DFT results

PET-OMat-S (machine-learned potential) run on Ti₈CN₇ (Cmmm), (001)-plane biaxial strain: +1% finished: volume = 10 Å³/atom
rev-vdW-DF2 run on ordered TaMoS₀.₅Se₃.₅ (P3m1) finished: volume = 21 Å³/atom
vdW-DF-cx run on ordered Sr₀.₅Ba₀.₅HfO₃ (P4/mmm) finished: volume = 14 Å³/atom
PBEsol run on CsW2O6 (Fd-3m), -1.5% biaxial strain in the (001) plane finished: volume = 15 Å³/atom
SevenNet-0 (machine-learned potential) run on W₂Co₂CS (Pmn2₁), +3% [010] uniaxial strain finished: volume = 12 Å³/atom
LDA run on KLaTi2O6 (P4/mmm) finished: volume = 11 Å³/atom
MACE-MPA-0 (machine-learned potential) run on GeSiO4 (P21) finished: volume = 16 Å³/atom
MACE-MPA-0 (machine-learned potential) run on L12 Ni3Mn (Pm-3m) finished: volume = 11 Å³/atom [experimental value: volume 11.60 Å³/atom (diffraction)]